| compound | symmetry | system | method | remark | result | experiment |
|---|---|---|---|---|---|---|
| TiTe2 | #160 | - | r2SCAN+rVV10 | - | cell volume per atom 27.9 Å³ per atom | TiTe2 (P-3m1): volume = 26.76 Å³/atom (diffraction) |
| ScCaLiF6 | #174 | - | GGA-PBEsol | - | cell volume per atom 10.6 Å³ per atom | - |
| BaBiO2Br | I4mm | - | r2SCAN+D3(BJ) | - | cell volume per atom 22.3 Å³ per atom | - |
| CuC2As3 | #63 | - | HSE06+D3(BJ) | - | E_form 1.06 eV atom⁻¹ | - |
| ZrTa2GaC2 | P63mc | - | HISS | - | average DOS within approximately ±0.4 eV of the Fermi level 0.249 states/eV per atom | - |
| Zn5CdSTe4Se | #8 | - | HSE | - | theoretical band gap E_g 1.78 eV | - |
| Ge5S3Se2 | #166 | - | HSE | - | E_form -0.13 eV atom⁻¹ | - |
| AlGa2ScN4 | #115 | -1% (110) biaxial strain | r²SCAN | - | cell volume per atom 11.8 Å³ per atom | - |
| InGa2AlAs4 | Amm2 | -1% uniaxial strain along [100] | HSE | without LO-TO splitting | highest optical phonon frequency at Γ 358 cm-1 | - |
| Hg2Mg2S3Se | #160 | - | PET-OMat-S (machine-learned potential) | - | bulk modulus K 49 GPa | - |
| AlSe | #225 | - | GGA-PBEsol | without LO-TO splitting | highest optical phonon frequency at Γ 150 cm-1 | - |
| Ni2SiO4 | #227 | +1.6% (110) biaxial strain, out-of-plane dimension fixed | HSE | - | net spin moment 0.57 μB/atom | - |